Simulation summary

The Pd$_\text{Fe}$ defect in tetragonal Fe$_2$B (space group I4/mcm) (sublattice concentration 1/16) was studied in DFT (r2SCAN), where its density of states N(E) averaged over approximately E$_F$ ± 0.4 eV equals 0.445 states/eV per atom, its spin polarisation in the vicinity of the Fermi level equals -42.58 %, its M$_{tot}$ per cell equals 35.11 μ_B and its largest on-site spin moment equals 2.620 μ_B.
Within HSEsol, a film with its surfaces parallel to the (11-20) planes of Zn$_2$HgS$_3$ (≈8-Å-thick layer with the outermost S substituted by Se, indices in the ordered crystal's lattice basis) is found to have a conduction band minimum below the vacuum level of 3.86 eV.
Within PET-OMat-S (machine-learned potential), cubic Sn$_2$NiLa$_6$ (space group Fm-3m) is found to have a heat of formation of -0.44 eV atom⁻¹.
Within vdW-DF3-opt1, the (100) facet of triclinic Cu$_3$Au$_2$Pt$_2$ (space group P-1) (d$_{slab}$ = 8.1 Å) is found to have a density of states N(E) averaged over approximately E$_F$ ± 0.2 eV of 0.554 states/eV per atom.
Within r²SCAN+D3(BJ), 1T-TiS2 (space group P-3m1) is found to have a cell volume per atom of 19.0 Å³ per atom. Experimentally, TiS2 (P-3m1) has a volume of 18.96 Å³/atom (diffraction).
Within rSCAN, the (001) facet of monoclinic BeP$_2$ (space group P2$_1$/c) (d$_{slab}$ = 3.4 Å) is found to have a conduction band minimum below the vacuum level of 4.62 eV.
Within DFT (r2SCAN), the (110) facet of tetragonal AuPt$_2$Hf (space group P4/mmm) (d$_{slab}$ = 12.2 Å) is found to have a work function φ of 4.83 eV.
Within DFT (r2SCAN), As substituting for C in B6C (space group R-3m) (1 in 8) is found to have a substitution energy E$_{sub}$ of 0.21 eV.
Within r²SCAN+D3(BJ)-ATM, monoclinic Al$_4$Au$_8$Ca (space group C2/m) is found to have a density of states N(E) averaged over approximately E$_F$ ± 0.4 eV of 0.296 states/eV per atom.
rhombohedral Ti$_2$ZrHfN$_4$ (space group R-3m) was studied in optB88-vdW, where its density of states N(E) averaged over approximately E$_F$ ± 0.4 eV equals 0.400 states/eV per atom.
monoclinic NbLuO$_4$ (space group P2/c) was studied in MACE-MPA-0 (machine-learned potential), where its cell volume per atom equals 12.1 Å³ per atom.
Within DFT (PBEsol), the (110) facet of tetragonal RuMnTa$_2$ (space group P4/mmm) (d$_{slab}$ = 8.7 Å) is found to have a work function φ of 4.69 eV.
Within PET-OMAD-S (machine-learned potential), TaMoC2 (space group P2) is found to have a cell volume per atom of 10.7 Å³ per atom.
A 2D slab of monoclinic RhTeBr (space group C2/m) (3-layer-thick film) was studied in TASK (remark: doubtful), where its CBM effective mass equals 0.38 m0.
Within DFT (PBEsol), a neutral He interstitial in NiCu3 (space group C2/m) (32-atom cell, Cu-rich) (remark: doubtful: it relaxed to a cell whose proportions differ from the given one's by over 8%) is found to have a defect formation enthalpy ΔH$_f$ of 4.25 eV.
Within DFT (PBEsol), the (10-11) surface of Pt2PdGe4 (space group R-3m) (10.2 Å film) is found to have a work function φ of 4.69 eV.
Within hybrid DFT (HSE06), the Va$_\text{Pt}^{0}$ defect (site 1 of 5) in tetragonal Au$_3$Pt$_{12}$V (space group P4/mmm) (cell size N$_{atoms}$ = 32) is found to have a density of states N(E) averaged over approximately E$_F$ ± 0.4 eV of 0.740 states/eV per atom.
Mn3Fe5 (space group Pmm2) was studied in DFT-LDA (remark: doubtful: it includes the strain energy of another functional's geometry), where its heat of formation equals -0.11 eV atom⁻¹.
Within HSE12s, the Ba$_\text{La}$ defect in monoclinic BiCoLa$_2$Ca (space group P2/m) (sublattice concentration 1/12) is found to have a density of states N(E) averaged over approximately E$_F$ ± 0.4 eV of 0.478 states/eV per atom.
Within r²SCAN+rVV10, the Cr$_\text{Ta}$ defect in beta-TaNO (sublattice concentration 1/8) is found to have a calculated ε(lowest unoccupied) − ε(highest occupied) of 0.249 eV.
Within DFT (PBEsol), trigonal WAlLaO$_6$ (space group P312) is found to have a polycrystalline shear modulus in the Voigt-Reuss-Hill approximation of 56.67 GPa, an E$_{VRH}$ of 150.9 GPa, a C11 of 274.8 GPa, a C12 of 128.3 GPa and a C13 of 97.53 GPa.
Within PET-OMat-S (machine-learned potential), the Ga$_\text{Ni}^{0}$ defect in rhombohedral Ga$_4$NiRh$_2$La (space group R-3m) (32-atom supercell, referenced to the pure elements) is found to have a defect formation enthalpy ΔH$_f$ of 1.48 eV.
The In$_\text{Ni}$ defect in B20 NiSi (space group P2$_1$3) (sublattice concentration 1/16) was studied in HSEsol, where its density of states N(E) averaged over approximately E$_F$ ± 0.4 eV equals 0.219 states/eV per atom.
The Va$_\text{P}^{0}$ defect (site 1 of 4) in orthorhombic Ga$_5$InP$_6$ (space group Pmm2) (cell size N$_{atoms}$ = 24) was studied in DFT (r2SCAN) (remark: doubtful: the moment doesn't fit the electron count, so bands are partly filled on this k-mesh), where its M$_{tot}$ per cell equals 0.889 μ_B and its largest on-site spin moment equals 0.099 μ_B.